{"compound": "tetragonal Mg2O4Ti", "system": "ε_biax = -1.5% in the (001) plane", "method": "LDA", "remark": "doubtful", "electron effective mass [m₀]": 3.39}
{"compound": "HgBe3S2Se2", "space_group": "Pmm2", "method": "PBEsol", "electron effective mass [m₀]": 0.25}
{"compound": "Zn5S3SeTe", "space_group": "C2221", "method": "PBEsol", "mass density [g/cm^3]": 4.893, "average distance from each atom to its closest neighbor [angstrom]": 2.379, "cell parameter a [angstrom]": 5.560, "lattice constant b [angstrom]": 27.63, "length of lattice vector c [angstrom]": 5.564}
{"compound": "CdO3Sn", "space_group": "No. 148", "system": "in the ZnSnO3 lattice", "method": "PBEsol", "average distance from each atom to its closest neighbor [angstrom]": 2.019, "avg. NN distance at the Cd site (6 neighbors) [angstrom]": 2.232}
{"compound": "VFe3N", "space_group": "Pm-3m", "method": "rSCAN", "remark": "doubtful", "density of states within about 0.2 eV of the Fermi energy [states/eV per atom]": 0.623, "spin polarization ratio near the Fermi energy [%]": -69.25, "largest single-site spin moment (m_max) [μ_B]": 2.275}
{"compound": "LaZn", "space_group": "No. 221", "method": "LDA", "cell volume per atom [Å3/atom]": 24.1, "measured": "volume = 26.37 Å³/atom (diffraction)"}
{"compound": "Pd3Co2NiSi3", "space_group": "Pm", "system": "on the lattice of Pd3Pt2NiSi3", "method": "PBEsol", "magnetic moment per atom [Bohr magnetons per atom]": 0.16}
{"compound": "cotunnite HfO2", "system": "(010) biaxial strain, ε∥ = +2%, ε⊥ = 0", "method": "PBE", "E_strained − E_unstrained [meV/atom]": 13.16, "avg. in-plane stress (+ = tension) [GPa]": 10.32}
{"compound": "Rh", "space_group": "Fm-3m", "method": "LDA", "density of states within about 0.2 eV of the Fermi energy [states/eV per atom]": 1.228, "average Fermi velocity [10⁵ m/s]": 6.391}
{"compound": "antifluorite Mg2Sn", "space_group": "No. 225", "method": "PBE+D3(BJ)", "remark": "doubtful", "density of states within about 0.2 eV of the Fermi energy [states/eV per atom]": 0.086}
{"compound": "ErO8V2Y", "space_group": "No. 82", "method": "PBEsol", "largest single-site spin moment (m_max) [μ_B]": 2.869}
{"compound": "KLaO6Ti2", "space_group": "No. 38", "system": "ε_biax = +0.5% in the (001) plane", "method": "PW91", "E_strained − E_unstrained [meV/atom]": 0.653, "avg. in-plane stress (+ = tension) [GPa]": 1.703}